Crystal, Symmetry, System, Theory, Result, experiment
TeO2, "P3221, #154", element: O, harmonic phonons in HSE06 (as a correction to r2SCAN's), "lowest optical phonon at Γ (negative if imaginary) by HSE06 113 cm⁻¹; highest phonon at Γ without the LO shift by HSE06 803 cm⁻¹; lowest phonon among the waves that double the cell (negative if imaginary) by HSE06 34 cm⁻¹; most imaginary phonon (negative, or 0 if there is none) by HSE06 0 cm⁻¹; top of the phonon spectrum by HSE06 817 cm⁻¹; mean phonon frequency by HSE06 342 cm⁻¹", "TeO2 (P43212): highest zone-centre phonon = 786 cm⁻¹ (single crystal, 85 K, Raman scattering)"
chalcopyrite-type BeSiP2, -, -, harmonic phonons in HSE06 (as a correction to r2SCAN's), "lowest optical phonon at Γ (negative if imaginary) by HSE06 197 cm⁻¹; highest phonon at Γ without the LO shift by HSE06 610 cm⁻¹; lowest frequency by HSE06 among the waves that double the primitive cell (negative if imaginary) 142 cm⁻¹; most imaginary phonon (negative, or 0 if there is none) by HSE06 0 cm⁻¹; top of the phonon spectrum by HSE06 633 cm⁻¹; mean phonon frequency by HSE06 389 cm⁻¹", -
HfB2O5, "P31, #144", -, harmonic phonons in HSE06 (as a correction to r2SCAN's), "lowest optical phonon at Γ (negative if imaginary) by HSE06 87 cm⁻¹; highest phonon at Γ without the LO shift by HSE06 1227 cm⁻¹; lowest phonon among the waves that double the cell (negative if imaginary) by HSE06 66 cm⁻¹; most imaginary phonon (negative, or 0 if there is none) by HSE06 0 cm⁻¹; highest phonon by HSE06 1259 cm⁻¹; mean phonon frequency by HSE06 605 cm⁻¹", -
SrCuBS4, "I4/mcm, #140", element: Cu, harmonic phonons in HSE06 (as a correction to r2SCAN's), "lowest optical phonon at Γ (negative if imaginary) by HSE06 68 cm⁻¹; highest phonon at Γ without the LO shift by HSE06 740 cm⁻¹; lowest phonon among the waves that double the cell (negative if imaginary) by HSE06 42 cm⁻¹; most imaginary phonon (negative, or 0 if there is none) by HSE06 0 cm⁻¹; top of the phonon spectrum by HSE06 762 cm⁻¹; mean phonon frequency by HSE06 282 cm⁻¹", -